First-principles data

Q: What does PET-OMat-S (machine-learned potential) give for MgNiCoMn (F-43m, no. 216)?
A: The enthalpy of formation is 0.0 eV per atom.

Task: estimate the DFT (PBEsol) result for Pb3BeSTe3 (R3m, no. 160).
Answer: elastic constant C13 21.45 GPa, elastic constant C33 77.04 GPa, elastic constant C44 2.87 GPa, ν_VRH 0.403, longitudinal acoustic velocity (polycrystalline average) 2.551 km s⁻¹ and speed of sound (shear waves, polycrystal) 1.027 km s⁻¹

Task: estimate the Stillinger-Weber (force field) result for CdZnHg2STe3 (Amm2).
Answer: speed of sound (shear waves, polycrystal) 1.662 km s⁻¹ and Debye temperature ΘD from the average sound velocity 178.4 K

Task: estimate the hybrid DFT (HSE06) result for half-Heusler SnNiTi.
Answer: theoretical band-gap energy 0.7 eV

Q: What does r2SCANh give for Zn5Mg2STe6 (R3m, no. 160)?
A: The average volume per atom is 29 A^3/atom.

Task: estimate the AM05 result for TaWTi2C4 (P3m1) (on the lattice of TaWMo2C4).
Answer: average DOS within approximately ±0.2 eV of the Fermi level 0.611 states/eV per atom

Q: What does PET-MAD-S 1.6 (machine-learned potential) give for ZnHg3S2Te2 (R3m) (remark: without LO-TO splitting)?
A: The top zone-centre optical mode is 272 1/cm.

Task: estimate the DFT (PBEsol) result for Hf2NbCN2 (I4/mmm).
Answer: bulk resistivity at room temperature 17 μΩ-cm

Task: estimate the DFT (r2SCAN) result for YTeH (P-6m2, no. 187) (-3.6% [0001] uniaxial strain).
Answer: average lateral strain 0.833 %

Q: What does rVV10 give for ScHBrI (R3m, no. 160)?
A: The elastic constant C13 is 9.04 GPa, the elastic constant C33 is 40.93 GPa, the elastic constant C44 is 6.84 GPa and the ν_VRH is 0.280.

Q: What does hybrid DFT (HSE06) give for Pd2NiTi3Ge3 (Amm2, no. 38)?
A: The bulk modulus is 169 GPa.

Q: What does PET-OMat-S (machine-learned potential) give for InMoZr2 (P4/mmm, no. 123) (remark: without LO-TO splitting)?
A: The top zone-centre optical mode is 213 1/cm.

Task: estimate the DFT (LDA) result for NiRbSe2 (I-4m2, no. 119).
Answer: enthalpy of formation -0.5 eV per atom

Q: What does DFT (PBEsol) give for MgPb3SeTe3 (Amm2, no. 38)?
A: The speed of sound (shear waves, polycrystal) is 1.665 km s⁻¹ and the Debye temperature ΘD from the average sound velocity is 176.1 K.

Q: What does r2SCAN+D3(BJ) give for Al2MgSe4 (R-3m, no. 166) (remark: without LO-TO splitting)?
A: The top zone-centre optical mode is 483 1/cm.

Task: estimate the DFT (r2SCAN) result for Tl2MgSiTe4 (I-42m, no. 121).
Answer: enthalpy of formation -0.5 eV per atom

Task: estimate the DFT (r2SCAN) result for CdB2O4 (Cccm, no. 66) (-0.8% [100] uniaxial strain).
Answer: static dielectric constant 10

Q: What does SevenNet-0 (machine-learned potential) give for TiRb2F4Cl2 (C2/m, no. 12)?
A: The VRH shear modulus G is 6.37 GPa, the modulus of elasticity (Hill average) is 16.79 GPa, the ν_VRH is 0.318, the longitudinal acoustic velocity (polycrystalline average) is 2.814 km s⁻¹, the speed of sound (shear waves, polycrystal) is 1.453 km s⁻¹ and the Debye temperature ΘD from the average sound velocity is 171.9 K.

Q: What does DFT (PBEsol) give for SnOsBe (I4mm, no. 107)?
A: The enthalpy of formation is 0.0 eV per atom.

Task: estimate the N12-SX result for VScO4 (I4_1/a, no. 88) (keeping the LuVO4 lattice).
Answer: theoretical band-gap energy 4.0 eV
In experiments on unstrained VScO4 (I41/amd), the optical gap is 3.49 eV (77 K, lowest band of the luminescence excitation spectrum).

Task: estimate the hybrid DFT (HSE06) result for Ge2BiInTe5 (Cm).
Answer: average volume per atom 33 A^3/atom

Q: What does PET-OMAD-S (machine-learned potential) give for In2MgSr (Fm-3m, no. 225)?
A: The average volume per atom is 26 A^3/atom.

Q: What does PET-OMat-S (machine-learned potential) give for In3Ti2La (P4/mmm, no. 123) (remark: without LO-TO splitting)?
A: The top zone-centre optical mode is 203 1/cm.

Q: What does DFT (PBEsol) give for Hg4ZnTe5 (R3m, no. 160)?
A: The enthalpy of formation is -0.2 eV per atom.

Task: estimate the PET-MAD-S 1.6 (machine-learned potential) result for InZnF3 (Pm-3m).
Answer: average volume per atom 14 A^3/atom

Q: What does WC give for ZnCdSn3O8 (Cm)?
A: The average electron effective mass is 0.20 m₀.

Task: estimate the DFT (r2SCAN) result for cubic TiBaO3.
Answer: maximum phonon frequency at Γ (simulation cell) 748.9 1/cm

Q: What does MACE-MPA-0 (machine-learned potential) give for Pd3W (P6_3/mmc, no. 194)?
A: The average volume per atom is 15 A^3/atom.

Task: estimate the DFT (r2SCAN) result for Al3P2As (C222) (at 4.5 GPa).
Answer: first-shell P bond distance (max.) 2.348 angstrom and volumetric strain -4.634 %

Task: estimate the PBEsol+DMFT result for NbSi (Cmcm, no. 63).
Answer: largest local d moment surviving at long times in the paramagnet 0.087 Bohr magnetons, largest instantaneous d-shell magnetic moment 1.723 Bohr magnetons and quasiparticle mass renormalization 1.093

Task: estimate the DFT (r2SCAN) result for BaZrO3 (I4/mcm) (+1.5% biaxial strain in the (001) plane) (remark: doubtful).
Answer: theoretical band-gap energy 3.6 eV
When unstrained BaZrO3 (Pm-3m) is measured, the band gap is 5.02 eV (powder, diffuse reflectance).

Q: What does DFT (r2SCAN) give for Zn2InAl2 (I4/mmm)?
A: The bulk resistivity at room temperature is 8 μΩ-cm.